Simulation summary

Compound; Symmetry; System; Functional; Remark; Result; measured
C₁₁H₇N; P2₁; (001) plane strained biaxially by +1.5%; r2SCAN+D4; doubtful: the cell isn't fully relaxed; "harmonic average of the effective mass of holes over crystal directions 2.953 m₀; strain energy per atom 0.268 meV per atom; mean biaxial stress (tension positive) 0.259 GPa"; -
AlGa₂B₂Sb₅; R3m; -; DFT (r2SCAN); -; "crystallographic density Dx 5.374 g/cm3; ⟨dNN⟩ 2.450 angstrom; lattice constant a 4.101 angstrom; c 101.4 angstrom; mean first-shell distance at the Sb site 2.515 angstrom"; -
Mg₂Ge₂BiSb₃; C2; -; HSEsol; -; calculated lowest direct bandgap 0.547 eV; -
C₁₀H₂₀MgO₁₂; P1̄; -; DD-r2SCANH; -; calculated lowest direct bandgap 6.185 eV; -
BaIn4Sb2; C2/m; -; N12; doubtful: it relaxed to a cell whose proportions differ from the given one's by over 8%; near-Fermi-level density of states (DOS, window half-width ≈ 0.2 eV) 0.370 states/eV per atom; -
CrW₂Se₄Te₂; P3m1; at 2 GPa; r2SCAN+rVV10; -; volume strain εV -4.478 %; -
C₆H₈F₄Hg₂N₂; P1̄; -; rVV10; -; "GH 8.85 GPa; Hill-averaged Young's modulus 24.06 GPa; Poisson's ratio (Hill) 0.359"; -
antiperovskite tetracobalt nitride; -; -1% [001] uniaxial strain; AM05+SOC; -; net magnetization 1.23 μ_B/atom; -
ZnLiCl₃; Cmc2₁; -; vdW-DF3-opt1; doubtful: it includes the strain energy of another functional's geometry; formation energy per atom -1.58 eV/atom; -
ordered CdHf₀.₅Zr₀.₅N₂; P2/m; -; hybrid DFT (HSE06); doubtful; harmonic average of the effective mass of holes over crystal directions 0.569 m₀; -
Fe₉Co₂Mn; P4/mmm; -; MEAM (force field); -; bulk modulus K 185 GPa; -
Mo₅Ta₂; R3̄m; -; MS2; -; near-Fermi-level density of states (DOS, window half-width ≈ 0.2 eV) 0.456 states/eV per atom; -
C₁₀H₁₅N₃O₈; P1; at 4 GPa; DD-RSH-CAM; -; calculated lowest direct bandgap 7.653 eV; -
ordered CoSe₀.₅S₀.₅; P3̄m1; -; DFT (r2SCAN); -; "crystallographic density Dx 7.106 g/cm3; ⟨dNN⟩ 2.368 angstrom; lattice constant a 3.409 angstrom; c 21.26 angstrom; mean Co-site bond distance (CN = 6) 2.375 angstrom"; -
Hf₃Sc₂YC₅N; P1; -; DFT (r2SCAN); -; formation energy per atom -1.01 eV/atom; -
bismuth tungsten oxide; C2/m; -; AK13; -; conduction-band effective mass 2.74 m₀; -
In₄Au₅Ni; C2/m; -; DFT (r2SCAN); -; bulk modulus K 96 GPa; -
Sn₂ScNaO₆; R3; -; hybrid DFT (HSE06); -; conduction-band effective mass 0.38 m₀; -
Na₂H₄InO₄I; P4/nmm; -; SevenNet-l3i5+D3(BJ) (machine-learned potential); -; "c44 21.02 GPa; Poisson's ratio (Hill) 0.330; longitudinal wave velocity of the polycrystalline aggregate 3.786 km s⁻¹; polycrystalline transverse sound velocity 1.907 km s⁻¹; Debye temperature from elastic constants 262.9 K"; -
strontium indium oxide; R3̄m; -; r2SCAN+rVV10; -; formation energy per atom -2.17 eV/atom; -
MgPbSrH₆; P3m1; shear strain of +1.2% between the [0001] and [11̄00] directions; SCAN0; -; "lowest photon energy hν with α ≥ 10 μm⁻¹ 4.452 eV; optical reflectivity at a wavelength of 589 nm 17.18 %; optical constant n at 589 nm 2.416; extinction coefficient at 589 nm 0.000; optical constant n at 193 nm 2.008; extinction coefficient at 193 nm 2.132"; -
strontium metaplumbate; Pm3̄m; -; DFT (PBEsol); -; lowest ω_opt(Γ) (< 0 if imaginary) -109.4 cm⁻¹; -
rubidium iodide; R3m; -; DFT (r2SCAN); -; calculated band gap 4.31 eV; RbI (phase not stated): band gap = 6.26 eV (10 K)
Mn₂GeBr₆; P3̄1m; -; vdW-DF-C09; doubtful: it includes the strain energy of another functional's geometry; formation energy per atom -1.17 eV/atom; -
Pt₃Co; Pm3̄m; (110) in-plane biaxial strain of +2%, no out-of-plane cell relaxation; DFT (r2SCAN); doubtful: the cells may be in different spin or electronic states, so their differences needn't come from the stated change; mean biaxial stress (tension positive) 10.48 GPa; -
Ta₂Pd₃S₈; P3̄m1; -; HSE06+D3(BJ); -; V/N 22.8 Å³/atom; -
CrY₂TeO₈; Cmmm; -; DFT (r2SCAN); -; "crystallographic density Dx 5.284 g/cm3; ⟨dNN⟩ 1.951 angstrom; lattice constant a 6.762 angstrom; cell parameter along the b axis 7.048 angstrom; c 6.401 angstrom; mean Y-site bond distance (CN = 6) 2.234 angstrom"; -
AuSbS; C2/m; -; DFT (r2SCAN); -; "crystallographic density Dx 8.125 g/cm3; ⟨dNN⟩ 2.551 angstrom; lattice constant a 11.65 angstrom; cell parameter along the b axis 3.867 angstrom; c 6.546 angstrom; lattice angle β of the conventional cell 103.5 °"; -
Pd₅Eu; P6/mmm; -; PET-OMat-S (machine-learned potential); -; formation energy per atom -0.43 eV/atom; -
B6NP5; Pmm2; -; DFT (PBEsol); -; conduction-band effective mass 0.40 m₀; -
elemental nitrogen; Cmcm; -; B1WC; -; calculated lowest direct bandgap 9.245 eV; N2 (Pa-3): optical gap = 8.5 eV (film, 6 K, VUV absorption)
LaSH; P-6m2; at 12 GPa; DFT (LDA); -; V/N 15.5 Å³/atom; -